Calculated properties

orthorhombic CoMoSi (Pnma) | DFT-PBE | ΔH_f: -0.49 eV atom⁻¹
(100) monoclinic ordered MnSi0.5Ge0.5 surface (P21), 13.7 Å film | DFT-PBEsol | net spin moment: 0.70 μB per atom
orthorhombic NiCoSi (Pnma) | DFT (LDA) | D(E) averaged from about 0.4 eV below to about 0.4 eV above E_F: 0.724 states/eV per atom
Zr6CN3 (R3) | DFT-r2SCAN (remark: doubtful) | D(E) averaged from about 0.4 eV below to about 0.4 eV above E_F: 0.520 states/eV per atom
orthorhombic TaTiSiGe (Pmmn) | DFT-PBE | ΔH_f: -0.34 eV atom⁻¹
(110) orthorhombic ReMoS2Te2 surface (Imm2), 5.0 Å film | r²SCAN+rVV10 | electron work function: 4.81 eV
MoSeTe (P63mc) | r²SCAN+rVV10 | effective mass of electrons: 0.55 m0
(110) orthorhombic Hg2K surface (Imma), 4.5 Å film | MACE-MPA-0 (machine-learned potential) | E_surf: 0.22 J m⁻²
TiSSe, S-site Cl in a sheet, 1 in 12 | DFT-PBEsol | a: 3.412 Å | thickness d from the bottommost to the topmost atom: 3.029 Å | average distance from the dopant site to its 3 nearest neighbors: 2.527 Å | relative variation of the area per atom: -0.136 %
WSSe, free-standing 2D crystal | DFT-r2SCAN | a: 3.248 Å | thickness d from the bottommost to the topmost atom: 3.223 Å
(010) orthorhombic ordered Sn0.5Ge0.5 surface (Imm2), 7.2 Å film, hydrogen-capped | DFT-PBE | distance between the slab's top and bottom atomic planes, not counting H: 4.367 Å | shortest distance between non-H atoms: 2.486 Å
In2AuSb3 (Imm2), (010) surface, 7.0 Å film | PET-OMAD-S (machine-learned potential) | E_surf: 0.39 J m⁻²
trigonal ordered In0.5Ga0.5N (P3m1), neutral N self-interstitial, 36-atom cell | DFT-PBE (remark: doubtful) | calculated largest energy gap near the Fermi level: 0.305 eV [experiment: In0.5Ga0.5N (alloy, wurtzite, P63mc): band gap 1.75 eV (film, 295 K, optical absorption)]
(001) BC8 silicon surface, 10.0 Å film, hydrogen-capped | DFT-PBE | electron affinity: 3.88 eV
InGaS2 (R3m), sheet, 1 layer | vdW-DF (remark: doubtful) | ionization potential (IP): 6.62 eV
orthorhombic TiZrHf2N4Br4 (Fmm2), free-standing 2D crystal, 1 layer | SCAN (remark: doubtful) | ionization potential (IP): 6.66 eV